compound  space group  theory  mean atomic volume [Å3/atom]  observed
IrCu  R-3m, #166  DFT (r2SCAN)  13.1  -
MgZn₁₁Mo₁₂O₄₈  C2, #5  r2SCANh  10.8  -
DyPtIn  Pnma  DFT (r2SCAN)  21.6  DyPtIn (P-62m): volume = 21.29 Å³/atom (diffraction)
VMn₃P₄  Pm, #6  DFT (r2SCAN)  13.3  -